DFT results

K$_2$PdAgF$_6$ (Fm-3m, cubic); GGA-PBEsol; ΔE$_f$ -1.9 eV atom⁻¹
ordered AlAs$_{0.75}$Sb$_{0.25}$ (Cm, monoclinic); RPBE+D3 (remark: doubtful: it includes the strain energy of another functional's geometry); ΔE$_f$ -0.4 eV atom⁻¹
Pb$_3$Ti$_2$ZrO$_9$ (P4/mmm, tetragonal); revPBE; ΔE$_f$ -2.3 eV atom⁻¹
MgZnPt$_6$O$_8$ (Pm-3, cubic); GGA-PBE; ΔE$_f$ -0.6 eV atom⁻¹
InGaTe2 (R3m); GGA-PBE (remark: doubtful: it includes the strain energy of another functional's geometry); ΔE$_f$ -0.3 eV atom⁻¹
Pt3Zn3Sn2 (Pmm2); GGA-PBEsol; ΔE$_f$ -0.3 eV atom⁻¹
Na2Mn3SbO8 (P31c); PBE+U; ΔE$_f$ -2.0 eV atom⁻¹
V$_2$TaNbSe$_8$ (C2/m, monoclinic); SevenNet-0 (machine-learned potential); ΔE$_f$ -0.6 eV atom⁻¹
NaLiBi2Hf4O12 (Pm); MACE-MPA-0 (machine-learned potential); ΔE$_f$ -2.8 eV atom⁻¹
YAlGe (I41md); GGA-PBEsol (remark: doubtful: it includes the strain energy of another functional's geometry); ΔE$_f$ -0.7 eV atom⁻¹
TiW (Pm-3m); GGA-PBEsol; ΔE$_f$ 0.1 eV atom⁻¹
SnReTe$_4$ (P2/m, monoclinic); r²SCAN; ΔE$_f$ 0.0 eV atom⁻¹
CaIrO3-type sodium magnesium trifluoride, starting from the Cmcm structure; PBEsol+D3; ΔE$_f$ -3.4 eV atom⁻¹ [experiment: NaMgF3 (Pnma): formation enthalpy -1716 kJ/mol (298 K)]
NiMnV$_2$O$_7$ (C2, monoclinic); PW91 (remark: doubtful: it includes the strain energy of another functional's geometry); ΔE$_f$ -1.9 eV atom⁻¹
VSnS4 (Cmmm); r²SCAN; ΔE$_f$ -0.6 eV atom⁻¹
Pd$_2$NiSi$_6$ (I4/mmm, tetragonal); PET-OMat-S (machine-learned potential); ΔE$_f$ -0.2 eV atom⁻¹
CdSn$_3$Se$_4$ (P4mm, tetragonal); SevenNet-0 (machine-learned potential) (remark: doubtful: it includes the strain energy of another functional's geometry); ΔE$_f$ -0.3 eV atom⁻¹
CuGaSSe (P3m1, trigonal); PBE+D3(BJ)-ATM; ΔE$_f$ -0.2 eV atom⁻¹
Rb$_2$MnHgF$_6$ (I4/mmm, tetragonal); PBE+U; ΔE$_f$ -2.6 eV atom⁻¹
MoPb$_2$ (P6$_2$22, hexagonal); DFT-LDA; ΔE$_f$ 0.6 eV atom⁻¹
Ca$_4$CrRe$_2$O$_{12}$ (R-3m, rhombohedral); PBE+U; ΔE$_f$ -2.7 eV atom⁻¹
α-PbO2-type SnO2 (Pbcn); GGA-PBEsol (remark: doubtful: it includes the strain energy of another functional's geometry); ΔE$_f$ -1.8 eV atom⁻¹ [experiment: SnO2 (rutile, P42/mnm): formation enthalpy -138.8 kcal/mol]
CdHgSeTe (R3m, rhombohedral); DFT-LDA; ΔE$_f$ -0.3 eV atom⁻¹
Sc$_2$Ge$_2$Te$_5$ (P-3m1, trigonal); DFT-LDA (remark: doubtful: it includes the strain energy of another functional's geometry); ΔE$_f$ -0.6 eV atom⁻¹